Computed values

We ran r2SCAN0 on a carbon substitutional on nitrogen in tetragonal SrTaNO2 in I4cm (1 of 8 replaced) (remark: doubtful) and found that its calculated largest gap near EF is 2.175 eV. In experiments on undoped SrTaNO2 (alloy, I4/mcm), the band gap is 2.16 eV (diffuse reflectance).

When the neutral zinc vacancy in tetragonal MgLaZnIn2 in I-4m2 (25-site supercell, all Δμ = 0 relative to the elemental phases) is calculated with r2SCAN+SOC (remark: doubtful: it includes the strain energy of another functional's geometry), the E_form is 1.46 eV.